Calculated properties

r2SCAN gives Pb₂WTeO₈ (I4̄) an atomic volume of 15 Å^3/atom. PBE+D3(BJ) gives NaInTe₂ (I4/mcm) (under 1 GPa) an atomic volume of 29 Å^3/atom. In experiments on NaInTe2 (I4/mcm) at ambient pressure, the volume is 31.53 Å³/atom (diffraction). PET-MAD-S 1.6 (machine-learned potential) predicts that ZnN₄H₈Br₂ (C2/m) (under biaxial strain of +1% in the (001) plane) has an atomic volume of 11 Å^3/atom. PET-MAD-S 1.6 (machine-learned potential) predicts that PdAu (R3̄m) (under biaxial strain of +0.5% in the (0001) plane) has an atomic volume of 16 Å^3/atom.